First-principles data

We ran GGA-PBEsol on Hg5S4Se in I-4 and found that its elastic constant C44 is 23.72 GPa, its Poisson's ratio (Hill average) is 0.378, its longitudinal speed of sound in a polycrystal is 3.196 km/s, its transverse speed of sound in a polycrystal is 1.413 km/s and its elastic Debye temperature is 160.3 K.

When Rb2SnCl6 in No. 164 is calculated with HSE, the volume is 31.4 Å³ per atom. In the lab, Rb2SnCl6 (Fm-3m) shows a volume of 28.94 Å³/atom (diffraction).

When α-GeTe (under uniaxial strain of -1% in the [1-100] direction) is calculated with HSE, the theoretical smallest direct gap is 1.032 eV, the energy relative to the unstrained cell is 0.616 meV/atom and the uniaxial stress, positive in tension is -0.709 GPa.

When Ba6NaCd2In3 in No. 71 is calculated with GGA-PBEsol, the volume is 36.9 Å³ per atom.

We ran mBEEF on ZrSnSe3Te in P3m1 (on the lattice of ZrTiSe3Te) and found that its density of states within about 0.2 eV of the Fermi level is 0.230 states/eV per atom.

When MgAg3 in P63/mmc is calculated with HSE, the density of states within about 0.2 eV of the Fermi level is 0.192 states/eV per atom.

When Sr2Ge3Al in No. 187 is calculated with MACE-MPA-0 (machine-learned potential), the bulk modulus is 41 GPa.

When Pd2CuSn in No. 139 ((010) in-plane biaxial strain of -3%) is calculated with MACE-MPA-0 (machine-learned potential), the lowest optical phonon at the zone centre (negative if imaginary) is 102.2 cm⁻¹.